K3InBr4 (I4/mmm) | r²SCAN | enthalpy of formation: -1.76 eV atom⁻¹
Sr6S5Te (C2/m), on the lattice of Ba6S5Te | GW (G0W0@r2SCAN) | calculated band gap: 4.01 eV
Zn2GeO4 (I-42m) | HSEsol | calculated lowest direct bandgap: 3.854 eV [experiment: Zn2GeO4 (R-3): band gap 4.68 eV]
Rb3WO3F3 (R3), applied [1-100]–[11-20] shear of +4.5% | HSE06+BSE | binding energy of the lowest zero-momentum exciton: 3.292 eV | lowest bright exciton energy: 4.311 eV | index of refraction n at a wavelength of 589 nm accounting for electron-hole attraction: 1.675
Ti3Mo3RhCu (R3) | WC | average DOS within approximately ±0.2 eV of the Fermi level: 0.832 states/eV per atom
HfF4 (hafnium tetrafluoride) (Fdd2) | TASK | calculated lowest direct bandgap: 8.723 eV
PbHg3Te4 (P-43m) | WC | mean atomic volume: 37.8 Å³ per atom
MgS2O6 (R3) | SCAN+rVV10 | me*: 0.78 m₀
Hf3V3C2N4 (P3m1), on the lattice of Ti3V3C2N4 | r²SCAN | average nearest-neighbor distance: 2.068 Å | ⟨dNN⟩ (Hf site, 6-fold coordination): 2.156 Å
Zr3BN (R32) | r²SCAN | enthalpy of formation: -1.03 eV atom⁻¹
RhSc2AlS6 (R-3) | PET-OMat-S (machine-learned potential) | mean atomic volume: 19.1 Å³ per atom
ordered VS0.5Se0.5Te (P3m1) | r2SCAN+rVV10 | magnetic moment per atom: 0.41 Bohr magnetons per atom
NbCuNi6 (Cmmm), at 8 GPa | r²SCAN | lowest zone-center optical phonon frequency (negative if imaginary): 95.54 cm-1
NbTi5C6 (P-3m1), uniaxial strain ε = +3% along [0001] | r2SCAN+SOC | calculated band gap: 0.00 eV
CaHf2Pt2 (I4/mmm) | r²SCAN | average DOS within approximately ±0.2 eV of the Fermi level: 0.478 states/eV per atom
CO2 (carbon dioxide) (P42/mnm), P = 4 GPa | rVV10 | mean atomic volume: 11.4 Å³ per atom [experiment: CO2 (Pa-3) at ambient pressure: volume 14.82 Å³/atom (150 K, diffraction)]
Na2ZnGeSe4 (Pc) | r2SCAN50 | calculated band gap: 5.05 eV
Sc2S3 (scandium(III) sulfide) (R-3), P = 0.5 GPa | r2SCAN+D3(BJ) | static relative permittivity: 18.1
AlB4N5 (I-4m2), -1% uniaxial strain along [110] | r²SCAN (remark: without LO-TO splitting) | highest Γ-point phonon frequency: 1219 cm-1
Nb3Pd (P4/mmm) | r²SCAN | average electron speed at the Fermi level: 3.858 10⁵ m/s | orientationally averaged unscreened plasma frequency: 5.577 eV | Drude plasma frequency for light polarized in the basal plane: 5.588 eV | c-axis Drude plasma frequency: 5.553 eV | orientation-averaged ρλ product: 8.148 10⁻¹⁶ Ω m² | ρλ figure of merit for basal-plane transport: 8.161 10⁻¹⁶ Ω m²
Cs2RbMg3H9 (R-3m), uniaxial strain ε = -3% along [11-20] | r²SCAN | lowest zone-center optical phonon frequency (negative if imaginary): 57.48 cm-1
NaSrSCl (R3m) | PET-OMat-S (machine-learned potential) (remark: without LO-TO splitting) | highest Γ-point phonon frequency: 217 cm-1
In3Ga2AlAs6 (Pmm2) | r²SCAN | density: 5.208 g cm⁻³ | average nearest-neighbor distance: 2.526 Å | a: 4.158 Å | lattice parameter b: 4.158 Å | c-axis lattice parameter: 17.71 Å | ⟨dNN⟩ (As site, 4-fold coordination): 2.551 Å
Ca4Cl5F3 (Pm) | r²SCAN (remark: doubtful: the cell and its end members may not have kept one structure) | excess enthalpy over a mechanical mixture of Pnma CaF2 and Pnma CaCl2: 35.26 meV atom⁻¹